Calculations on CuSrSeF [P4/nmm] (under uniaxial strain of -1% in the [110] direction) with HSE06 yield a unit cell dimension a of 4.057 Å, a lattice constant c of 8.927 Å, a crystallographic density D$_{x}$ of 5.631 g/cc, a ⟨d$_{NN}$⟩ of 2.504 Å, a smallest first-neighbour distance of fluorine of 2.479 Å and a longest F bond length in the first coordination shell of 2.479 Å. When unstrained CuSrSeF (P4/nmm) is measured, a = 4.063, c = 8.842 Å (diffraction).
With r²SCAN, we obtain for ordered Sn$_{0.5}$Ge$_{0.5}$ [Pmna] a unit cell dimension a of 4.315 Å, a cell length b of 8.719 Å, a lattice constant c of 6.102 Å, a crystallographic density D$_{x}$ of 5.536 g/cc, a ⟨d$_{NN}$⟩ of 2.570 Å and a mean bond length at the Sn site for 4-fold coordination of 2.760 Å.
With HSE06, we obtain for Ca$_{4}$TeSeF$_{4}$ [Cmmm] a unit cell dimension a of 5.491 Å, a cell length b of 12.41 Å, a lattice constant c of 5.493 Å, a crystallographic density D$_{x}$ of 3.928 g/cc, a ⟨d$_{NN}$⟩ of 2.525 Å and a smallest first-neighbour distance of fluorine of 2.334 Å.
Calculations on HfCa$_{6}$O$_{8}$ [Fm-3m] with r²SCAN yield a unit cell dimension a of 9.529 Å, a crystallographic density D$_{x}$ of 4.199 g/cc and a ⟨d$_{NN}$⟩ of 2.250 Å.